r2SCAN, of the electrons alone, at long wavelengths run on CsNaTiSe₃ (cesium sodium titanium selenide) [Cmcm, no. 63] finished: birefringence = 0.563, refractive index = 2.347
r2SCAN, of the electrons alone, at long wavelengths run on Na₂MgGeS₄ [Pc, no. 7] finished: birefringence = 0.069, refractive index = 2.061
r2SCAN, of the electrons alone, at long wavelengths run on ordered In₀.₅Al₀.₅Te [Pmn2₁, no. 31] finished: birefringence = 0.698, refractive index = 3.460
HSE06+D3, of the electrons alone, at long wavelengths run on MoTe₂ (molybdenum(IV) telluride) [R3m, no. 160] finished: birefringence = 0.970, refractive index = 4.070 [measured: MoTe2 (2H, P63/mmc): refractive index 4.84 (at 1550 nm, in the basal plane, spectroscopic ellipsometry); MoTe2 (P63/mmc): size of the birefringence 1.54 (roughly, negative, for light of 1,550 nm, by spectroscopic ellipsometry, on exfoliated multilayer flakes)]
r2SCAN, of the electrons alone, at long wavelengths run on Rb₂MoSe₄ (rubidium molybdenum selenide) [Pnma, no. 62] finished: birefringence = 0.159, refractive index = 2.236
HSE06, of the electrons alone, at long wavelengths run on CaBiO₂Br [Cmcm, no. 63] finished: birefringence = 0.139, refractive index = 2.020
HSE06, of the electrons alone, at long wavelengths run on tetragonal YOCl [P4/nmm] finished: birefringence = 0.062, refractive index = 1.960
r2SCAN, of the electrons alone run on NbOI2 [C2] finished: birefringence = 0.627, refractive index = 2.618